Simulation summary

compound; symmetry; case; expt.; functional; remark; result
hexagonal Ba₄Ta₂O₉; P6₃/m; -; -; r2SCAN+D3(BJ); -; formation energy from the elements -3.26 eV per atom
tetragonal Pb₃SnSe₄(1 1 0) surface; P4/mmm; 6.1 Å thick; -; DFT (r2SCAN); -; surface energy 0.12 J m⁻²
BaSrZr2O6; Imm2; -; -; r2SCAN+rVV10; doubtful: it includes the strain energy of another functional's geometry; formation energy from the elements -3.70 eV per atom
rhombohedral PdRhSe₃; R3̄; neutral Heᵢ center, 30-atom cell, chemical potentials of the pure elements; -; r2SCAN+D3(BJ)-ATM; -; energy of formation 0.90 eV
rhombohedral Cu₂Ni₃Ge₂; R3̄m; -; -; hybrid DFT (HSE06); -; D(E) averaged from about 0.4 eV below to about 0.4 eV above EF 0.315 states/eV per atom
cubic ScNi₂Sb; Fm3̄m; -; -; DFT (LDA); -; formation energy from the elements -0.57 eV per atom
wolframite-type nickel molybdate; P2/c; -; "band gap 1.7 eV (polycrystal, 295 K, optical reflectance edge); NiMoO4 (C2/m): ordered moment 1.62 μB (for Ni, 1.5 K, neutron powder diffraction)"; SCAN0; not the ground state; "calculated widest DOS gap near the Fermi level EF 4.165 eV; calculated HOMO-LUMO energy gap ΔEHL 4.165 eV; highest spin moment of any atom 1.765 Bohr magnetons"
tetragonal RhPd₄Ni₄(1 1 0) surface; I4/mmm; 16.8 Å thick; -; DFT-PBEsol; -; surface energy 1.93 J m⁻²
monoclinic Zn₃STe₂; Cc; -; -; vdW-DF-cx; -; hole effective mass mh* harmonically averaged over directions 0.260 m₀
permingeatite (Cu₃SbSe₄); -; Hg_Cu center (site 2 of 2), site fraction 1/12; -; DFT-PBEsol; -; D(E) averaged from about 0.4 eV below to about 0.4 eV above EF 0.388 states/eV per atom
tetragonal CdPbAs₂; I4̄2d; neutral As_Cd center, 32-atom cell, chemical potentials of the pure elements; -; DFT (LDA); doubtful: it includes the strain energy of another functional's geometry; energy of formation 1.29 eV
trigonal MgCuSi; P31m; neutral Cu_Si center (next to 6 Cu and 3 Mg), supercell of 27 atoms; -; AM05; -; D(E) averaged from about 0.4 eV below to about 0.4 eV above EF 0.358 states/eV per atom
rhombohedral KYTe₂(101̄0) surface; R3̄m; 10.2 Å thick; -; DFT (LDA); -; electron work function 3.59 eV
cubic Mg₂NbIr(1 1 0) surface; F4̄3m; 9.0 Å thick; -; DFT-PBEsol; -; electron work function 4.00 eV
B₂S₂O₉; -; two-dimensional (2D) nanosheet; -; hybrid DFT (HSE06); -; ionization potential (IP) 10.87 eV
HgZn2S3; P21; (110) surface, 11.4 Å film; -; vdW-DF3-opt1; -; ionization potential (IP) 6.06 eV
α-vanadia; -; Rh_V center, site fraction 1/8; undoped V2O5 (orthorhombic alpha-V2O5, Pmmn): optical gap 2.47 eV (powder, UV-Vis absorption); r2SCAN+D3(BJ); -; "calculated widest DOS gap near the Fermi level EF 1.422 eV; calculated HOMO-LUMO energy gap ΔEHL 1.422 eV"
Tl3SCl; C2/m; -; -; hybrid DFT (HSE06); -; "calculated widest DOS gap near the Fermi level EF 0.626 eV; calculated HOMO-LUMO energy gap ΔEHL 0.626 eV"
orthorhombic Ni₅Ge(1 1 0) surface; Cmme; 8.1 Å thick; -; BEEF-vdW; -; calculated energy gap 0.00 eV
tetragonal CaAg₂Ga₂; P4/nmm; neutral Nᵢ center, supercell of 30 atoms; -; SOGGA; -; D(E) averaged from about 0.4 eV below to about 0.4 eV above EF 0.398 states/eV per atom
trigonal MoReS₂Te₂; P3m1; Bi_Re center (site 1 of 2), site fraction 1/6; -; r2SCAN+D3(BJ); -; substitution energy 1.10 eV
monoclinic Mo₂WMn₆Si₃; C2/m; -; -; hybrid DFT (HSE06); -; K0 290 GPa
tetragonal In₃Ga₂Al₂As₇; I4̄m2; neutral Al_Ga center, supercell of 28 atoms; -; vdW-DF-cx; -; "calculated widest DOS gap near the Fermi level EF 0.549 eV; calculated HOMO-LUMO energy gap ΔEHL 0.549 eV"
monoclinic Ga₆P₂As₃Sb(0 1 0) surface; Cm; 17.9 Å thick; -; DFT-PBEsol; -; CBM depth below vacuum 3.97 eV
rhombohedral MnC₂O₆; R3̄; two-dimensional (2D) nanosheet, 1L nanosheet; -; rVV10; -; ionization potential (IP) 7.79 eV
CoIn2; Fddd; -; -; hybrid DFT (HSE06); -; D(E) averaged from about 0.4 eV below to about 0.4 eV above EF 0.464 states/eV per atom
trigonal Ru₂Rh; P3̄m1; -; -; DFT-PBEsol; -; volume per atom 13.4 Å^3/atom
orthorhombic Sn₃Si₄Ge₇; Imm2; neutral Ge_Si center (site 1 of 4), 28-atom cell, chemical potentials of the pure elements; -; optB88-vdW; doubtful: it includes the strain energy of another functional's geometry; energy of formation -0.05 eV
SnTiO3; P21/m; (010) surface, 7.5 Å film; -; hybrid DFT (HSE06); -; "nearest-neighbor distance averaged over all atoms 1.855 Å; slab thickness between the outermost nuclei 5.903 Å; minimum interatomic distance 1.763 Å"
monoclinic Ag₂HgGeS₃Se; Cm; -; -; hybrid DFT (HSE06); -; calculated minimum direct band gap 1.056 eV
triclinic Pb₂Sn₈Se₅Te₅; P1; neutral V_Te center (site 3 of 5), 40-atom cell, chemical potentials of the pure elements; -; hybrid DFT (HSE06); doubtful: it includes the strain energy of another functional's geometry; energy of formation 1.82 eV
trigonal In₂Al₄N₅As; P3m1; Cd_In center (site 1 of 2), site fraction 1/6; -; r2SCAN+SOC; -; substitution energy 0.44 eV